Calculated properties

crystal & symmetry & case & method & remark & result & observed \\
\hline
scheelite-type barium tungstate & - & W-site Ge (Ge_W), 25% Ge-doped & r²SCAN & - & net spin moment of the cell 2 μB; largest spin moment on one atom 0.589 μB & - \\
HfZrV2Se8 & C2/m, monoclinic & - & r²SCAN+D3(BJ) & - & density of states within about 0.4 eV of the Fermi level 0.421 states/eV per atom; largest spin moment on one atom 1.458 μB & - \\
V6CrGe & Pm-3 & neutral H interstitial, 32-atom cell, from the pure elements & GGA-PBEsol & - & formation energy -0.3 eV & - \\
Sb4As2Se2S & C2/m, monoclinic & - & GGA-PBEsol & - & mean distance from Se to its 5 nearest neighbours 2.974 Å; mean distance from S to its 5 nearest neighbours 2.869 Å & - \\
ordered Hf0.5Ti0.5Br3 & P-31m, trigonal & neutral Hf interstitial (Hf_i), 24-atom supercell & r²SCAN & - & density of states within about 0.4 eV of the Fermi level 0.244 states/eV per atom; spin polarisation near the Fermi level -3.93 %; net spin moment of the cell 2.002 μB; largest spin moment on one atom 1.283 μB & - \\
Sc2FeAg & P4/mmm, tetragonal & (110) facet, 4.4 Å thick film & HISS+SOC & doubtful & work function 3.0 eV & - \\
CaCoMnGe2 & I-4m2, tetragonal & - & GAM & doubtful: it includes the strain energy of another functional's geometry & formation energy 0.0 eV per atom & - \\
HfZr2MoC4 & P-1, triclinic & C-site Ge (Ge_C) (next to 2 Hf, 1 Mo and 3 Zr), 1 of 16 replaced & HSE & - & density of states within about 0.4 eV of the Fermi level 0.266 states/eV per atom & - \\
Hf2ZrTiN2 & Amm2, orthorhombic & (010) facet, 11.2 Å thick film & HSE & - & calculated band gap 0.0 eV & - \\
Ti2VO6 & P42/mnm, tetragonal & neutral vacant Ti site (Va_Ti), 36-atom supercell & LDA & - & net spin moment of the cell 0.000 μB; largest spin moment on one atom 0.000 μB & - \\
Fr2TaCl6 & Fm-3m & - & HSE03 & - & density of states within about 0.4 eV of the Fermi level 0.844 states/eV per atom & - \\
Cd2Zn3STe4 & R3m, rhombohedral & (11-20) facet, 4.3 Å thick film & GGA-PBEsol & - & surface energy 0.2 J/m² & - \\
CdZn3Se2Te2 & Cm & (010) surface, 6.3 Å film & MACE-MPA-0 (machine-learned potential) & - & surface energy 0.2 J/m² & - \\
ordered Ba0.5Sr0.25Ca0.25 & F-43m, cubic & neutral Ba-on-Sr antisite (Ba_Sr), 32 atoms per supercell, pure elements as reference & optB88-vdW & doubtful: it includes the strain energy of another functional's geometry & formation energy 0.0 eV & - \\
La2RuSi & R3m, rhombohedral & neutral B interstitial (B_i), 28-atom supercell & r²SCAN+SOC & doubtful: the average over energy may be far from the value at the Fermi level itself, and can even change the other way & density of states within about 0.4 eV of the Fermi level 0.903 states/eV per atom & - \\
Mg3Y3PdCuAl & P3, trigonal & neutral Al-on-Mg antisite (Al_Mg), 27-atom supercell & HSE & - & density of states within about 0.4 eV of the Fermi level 0.571 states/eV per atom & - \\
14H-lead iodide & - & atomically thin sheet, 2-layer & r²SCAN+rVV10 & - & calculated band gap 2.8 eV & PbI2 (R-3m): band gap 2.98 eV (film, 1 layer, scanning tunnelling spectroscopy) \\
ordered In0.25Ga0.75Sb & Pm, monoclinic & Ga-site Si (Si_Ga) (site 2 of 3), 1 of 12 replaced & r²SCAN+SOC & doubtful: it includes the strain energy of another functional's geometry & substitution energy 1.4 eV & - \\
Ga4AlP3As2 & R3m, rhombohedral & (11-20) facet, 3.9 Å thick film & HSE & - & electron affinity 3.5 eV & - \\
Hf2Co2In & P4/mbm, tetragonal & (100) facet, 7.1 Å thick film & r²SCAN & - & surface energy 2.0 J/m² & - \\
MgRuAs & Pnma, orthorhombic & neutral O interstitial (O_i), 24 atoms per supercell, pure elements as reference & r²SCAN & - & formation energy -1.7 eV & - \\
W8Cr & I4/mmm, tetragonal & neutral vacant W site (Va_W) (14-fold site), tungsten-rich, 27 atoms/cell & PET-MAD-S 1.6 (machine-learned potential) & - & formation energy 3.1 eV & - \\
MnS2 (manganese disulfide) & R-3m, rhombohedral & atomically thin sheet, 4-layer & r²SCAN+rVV10 & - & largest spin moment on one atom 3.107 μB; orbital moment of the most magnetic element 0.003 μB & - \\
Ni6SnTe2 & I4mm, tetragonal & (100) facet, 5.6 Å thick film & optB88-vdW & - & work function 4.8 eV & - \\